Calculated properties

Calculations on BaSrAgSb in F-43m with PET-OMat-S+D3(BJ) (machine-learned potential) yield a volume of 32.7 Å³ per atom.
With r2SCAN+D3(BJ)-ATM, we obtain for ScAgTe2 in P-3m1 a volume of 26.0 Å³ per atom.
Calculations on ordered Cd0.75Hg0.25S in Amm2 with Stillinger-Weber (force field) yield a volume of 24.9 Å³ per atom.
With r2SCAN, we obtain for Pd2AgSn2 in P-3m1 a volume of 19.7 Å³ per atom.
Calculations on Sc2BiSbTe6 in Pm with r2SCAN+D3(BJ) yield a volume of 31.6 Å³ per atom.
Calculations on K2BrClF2 in Fmm2 with HSE06 yield a volume of 24.0 Å³ per atom.
Calculations on Y5SiSe5 in C2/m with PET-MAD-S 1.6 (machine-learned potential) yield a volume of 26.5 Å³ per atom.
Calculations on Hf3C2N in C2/m with SevenNet-l3i5 (machine-learned potential) yield a volume of 12.3 Å³ per atom.
Calculations on Hf3S4SeTe in Cm with r2SCAN+D3(BJ)-ATM yield a volume of 24.9 Å³ per atom.
With PBEsol, we obtain for SrCa2Mg3O6 in C2/m a volume of 12.2 Å³ per atom.
Calculations on Al2Te2BrI in P1 with HSE06+D3 yield a volume of 37.6 Å³ per atom.
Calculations on AlSiO3 in P-31m with rSCAN yield a volume of 10.8 Å³ per atom.
Calculations on WC-type vanadium nitride with PET-OMAD-S (machine-learned potential) yield a volume of 8.3 Å³ per atom. Measurements on VN (Fm-3m) find a volume of 8.79 Å³/atom (diffraction).
Calculations on PuB2C in R-3m with PET-OMat-S (machine-learned potential) yield a volume of 11.1 Å³ per atom.
With r2SCAN, we obtain for L12 VRh3 a volume of 13.5 Å³ per atom. In experiments on it, the volume is 13.66 Å³/atom (diffraction).
With PBEsol, we obtain for MgHgZn2TeSe3 in Cm a volume of 26.2 Å³ per atom.